Calculated properties

KRbSr2Cl6 (space group Cmmm) was studied in r2SCAN meta-GGA, where its average distance from K to its 8 nearest neighbors equals 3.604 Å.
Within PET-OMat-S (machine-learned potential), SnSiGe2 (space group R3m) is found to have a cell volume per atom of 25.8 Å^3/atom.
Within DFT (PBE), AlBP2 (space group P-4m2) is found to have a max. Γ phonon freq. (computed cell) of 656.3 cm-1.
Within DFT-LDA, neutral N_{C} in Ti2CN (space group R-3m) (28-atom cell) is found to have a density of electronic states g(E) within roughly 0.4 eV on either side of the Fermi level of 0.334 states/eV per atom.
anti-Ruddlesden-Popper Ca4P2O (100) (9.0 Å film) was studied in PBEsol0, where its calculated minimum vertical band gap equals 2.048 eV.
rock-salt HfC (001) (18.4 Å film) was studied in DFT (PBEsol), where its E_vac − E_F equals 4.16 eV. When HfC (Fm-3m) is measured, the work function is 3.3 eV (approximate value).
Within r2SCAN meta-GGA, a slab cut parallel to the (001) plane of Fe (about 14 Å thick, with Cu for the outermost Fe) (remark: doubtful) is found to have an E_vac − E_F of 4.45 eV.
The (11-20) surface of MnCo (space group P-6m2) (7.3 Å film) was studied in SevenNet-0 (machine-learned potential), where its surface energy σ equals 2.24 J/m^2.
Y_{Sr} in SrPt2 (space group Fd-3m) (1 in 8) was studied in SCAN, where its density of electronic states g(E) within roughly 0.4 eV on either side of the Fermi level equals 0.561 states/eV per atom.
A two-dimensional structure of Sn4TeS3Se4 (space group P3m1) (1 layer) was studied in PBE+D3(BJ), where its EA equals 5.24 eV.
rock-salt YN (110) (space group Fm-3m) (6.9 Å film) was studied in DFT (PBE), where its EA equals 1.90 eV.
NaCrS2 (space group R-3m) (under -3% of biaxial strain in the (0001) plane) was studied in DFT (PBEsol), where its lattice parameter a equals 3.431 Å and its lattice parameter c equals 19.72 Å. Measurements on unstrained NaCrS2 (R-3m) find a = 3.527, c = 19.351 Å (powder, synchrotron X-ray diffraction).
Within DFT (PBEsol), a slab cut parallel to the (111) plane of Pd (about 11 Å thick) is found to have an E_vac − E_F of 5.34 eV.
Neutral Li_{Ta} in ferroelectric LiTaO3 (40-atom cell) was studied in rev-vdW-DF2, where its calculated widest band gap in the vicinity of the Fermi level equals 3.597 eV and its calculated energy gap between occupied and unoccupied states equals 0.000 eV. In experiments on undoped LiTaO3 (R3c), the band gap is 4.7 eV.
Fe2PtPd (110) (space group Pmmm) (6.6 Å film) was studied in DFT (PBE), where its average distance from each atom to its closest neighbor equals 2.632 Å, its distance between the top and bottom atomic planes of the slab equals 4.442 Å and its minimum distance between any two atoms equals 2.616 Å.
Within r2SCAN meta-GGA, PbNi3SnS2 (space group R-3m) (remark: doubtful) is found to have a density of electronic states g(E) within roughly 0.4 eV on either side of the Fermi level of 0.456 states/eV per atom.
Within DFT (PBEsol), SnGe2SSe2 (space group P3m1) is found to have a formation energy from the elements of -0.32 eV/atom.
Neutral H_{i} in MgGaN (space group P4/nmm) (24-atom cell, from the pure elements) was studied in PET-OMat-S (machine-learned potential), where its formation energy equals 0.25 eV.
Fe_{Rh} (site 2 of 3) in Ru7Rh3 (space group P3m1) (16.7% Fe) was studied in DFT (PBEsol) (remark: doubtful), where its total magnetization of the cell equals 1.604 Bohr magnetons and its maximum local spin moment equals 1.925 Bohr magnetons.
PbCdSSe (space group R3m) was studied in r2SCAN meta-GGA, where its m_h* (harmonic average over directions) equals 0.372 mₑ.
PbSbAsO6 (space group P312) was studied in DFT (PBEsol), where its cell volume per atom equals 13.7 Å^3/atom.
HfTaC2 (110) (space group P4/mmm) (4.6 Å film) was studied in BLYP (remark: doubtful: it includes the strain energy of another functional's geometry), where its surface energy σ equals 1.38 J/m^2.
L10 MnGa (110) (space group P4/mmm) (9.6 Å film) was studied in PBE+rVV10L, where its magnetic moment per atom equals 1.43 μ_B/atom.
γ-NaAlO2 was studied in DFT (PBEsol), where its average high-frequency dielectric constant equals 2.630, its long-wavelength refractive index n_∞ averaged over polarisation directions equals 1.622 and its extraordinary minus ordinary refractive index equals -0.016. Experiment gives NaAlO2 (Pna21) a refractive index of 1.566 (at 589 nm).
CrSBr (space group Pmmn) was studied in DFT-LDA (remark: doubtful: the gap is so narrow that the bands may be crossed or inverted), where its calculated electronic band gap equals 0.07 eV. Measurements on it find a band gap of 1.5 eV (single crystal, direct, approximate value).
Within DFT (PBEsol), a (110) film of InP (about 8 Å thick, with Al for the outermost In) is found to have an average distance from each atom to its closest neighbor of 2.477 Å, a z_max − z_min of the atomic positions of 5.869 Å and a nearest-neighbour distance from a substitution site to the rest of the slab of 2.391 Å.
Si4Ge3C (space group P-43m) was studied in DFT (PBE), where its ρ equals 3.821 g/cc, its average distance from each atom to its closest neighbor equals 2.169 Å, its lattice parameter a equals 5.298 Å, its average distance from C to its 4 nearest neighbors equals 2.035 Å and its average distance from Ge to its 4 nearest neighbors equals 2.393 Å.
The (010) surface of GaAlB2N4 (space group Cm) (4.2 Å film) was studied in HSE06@PBE, where its calculated minimum vertical band gap equals 2.684 eV.
Within r2SCAN meta-GGA, a neutral In vacancy in InGaTe2 (space group R-3m) (28-atom cell, from the pure elements) (remark: doubtful: it includes the strain energy of another functional's geometry) is found to have a formation energy of -0.11 eV.
InSb was studied in PET-MAD-S 1.6+D3(BJ) (machine-learned potential), where its cell volume per atom equals 34.4 Å^3/atom. Measurements on it find a volume of 34.12 Å³/atom (diffraction).
Within DFT (PBE), CsRbCl2 (10-10) (space group P-3m1) (12.0 Å film) is found to have an EA of 1.72 eV.
Within DFT (PBEsol), the (100) surface of AlNO4 (space group I-4) (9.2 Å film) is found to have a calculated minimum vertical band gap of 2.810 eV.